Computed values

Q: What does PET-OMat-S (machine-learned potential) give for a neutral vacancy on the bismuth sublattice (next to 6 Te) in Bi2Te2Se (R3m) (35-site supercell, all Δμ = 0 relative to the elemental phases) (remark: doubtful: it includes the strain energy of another functional's geometry)?
A: The defect formation enthalpy ΔH_f is 1.58 eV.

Q: What does r2SCAN meta-GGA give for the neutral titanium self-interstitial in WTiC2 (P-6m2) (supercell of 32 atoms)?
A: The DOS near E_F (about ±0.4 eV) is 0.351 states/eV per atom.

Q: What does DFT (PBE) give for a (10-10) film of LiAg (about 8 Å thick, with Au for the outermost Li)?
A: The average nearest-neighbor distance is 2.693 Å, the vertical distance between the top and bottom atoms is 6.602 Å and the nearest-neighbour separation between a substitutional atom and the host film is 2.635 Å.

Q: What does B3LYP give for the (001) surface of wulfenite (PbMoO4) (I41/a) (6.0 Å film)?
A: The VBM depth below vacuum is 8.13 eV.

Task: estimate the r2SCAN meta-GGA result for Al substituting for Si (site 3 of 6) in WSi3C4 (P3m1) (5.56% Al).
Answer: a 3.105 Å, cell length c 21.16 Å, mean dopant-site bond length (CN = 4) 1.992 Å and relative variation of the volume per atom 0.725 %

Q: What does DFT (PBE) give for ilmenite-type MgSnO3 (R-3)?
A: The VRH shear modulus G is 74.28 GPa, the Hill Young's modulus E_H is 189.7 GPa, the stiffness matrix element C11 is 272.3 GPa, the stiffness matrix element C12 is 113.9 GPa, the stiffness matrix element C13 is 74.24 GPa and the stiffness matrix element C33 is 221.2 GPa.

In the lab, MgTiO3 (R-3) shows a bulk modulus of 161 GPa (single crystal, high-pressure single-crystal X-ray diffraction).
Task: estimate the MACE-MPA-0 (machine-learned potential) result for LiNbO3-type magnesium titanate (R3c).
Answer: bulk modulus K 155 GPa

When SrHg (Pm-3m) is measured, the volume is 30.16 Å³/atom (diffraction).
Q: What does RPBE give for SrHg (Pm-3m)?
A: The volume per atom is 30.3 Å3/atom.

Task: estimate the DFT-LDA result for the (0001) La3Sc surface (P63/mmc) (14.2 Å thick).
Answer: γ_surf 1.00 J m⁻²

Experimentally, bulk CuCl (sphalerite, F-43m) has a band gap of 3.4 eV (4.2 K, direct).
Q: What does GLLB-SC give for the (110) zinc-blende copper(I) chloride surface (13.4 Å thick) (remark: doubtful: the cells may differ in a second way, such as a distortion that only some of them made, so their differences needn't come from the stated change)?
A: The calculated lowest direct bandgap is 2.559 eV.

Task: estimate the r2SCAN meta-GGA result for a magnesium substitutional on aluminum in delafossite silver aluminate (R-3m) (1/7 substitution).
Answer: a 2.907 Å, cell length c 18.21 Å, mean dopant-site bond length (CN = 6) 2.044 Å and relative variation of the volume per atom 0.930 %

Q: What does DFT (PBEsol) give for ordered Cd0.25Mg0.5Zn0.25O (Pm)?
A: The harmonic average of the effective mass of holes over crystal directions is 1.027 mₑ, the VRH shear modulus G is 35.23 GPa, the Hill Young's modulus E_H is 96.34 GPa, the highest Γ-point phonon frequency of the simulation cell is 587.5 cm⁻¹, the ΔE_mix vs. Pm CdZn3O4 and Pm CdMg3O4 is -2.623 meV/atom and the Hill-averaged Poisson ratio is 0.367.

Q: What does HSEsol give for a sheet of vanadium(III) chloride (VCl3)?
A: The largest local magnetic moment (spin contribution) is 1.861 μ_B.

Q: What does AM05 give for the (101) NiRu surface (P4/mmm) (4.2 Å thick)?
A: The WF is 5.02 eV.

Q: What does WC give for the (010) AgAu2 surface (Immm) (8.2 Å thick) (remark: doubtful: it includes the strain energy of another functional's geometry)?
A: The γ_surf is 1.35 J m⁻².

Task: estimate the DFT (PBE) result for a carbon substitutional on nitrogen (next to 1 In, 4 Sc and 1 Y) in YScInN3 (Imm2) (16.7% C-doped, under -1% (100) epitaxial strain) (remark: doubtful: the moment doesn't fit the electron count, so bands are partly filled on this k-mesh).
Answer: total magnetization of the cell 0.519 μ_B and largest local magnetic moment (spin contribution) 0.174 μ_B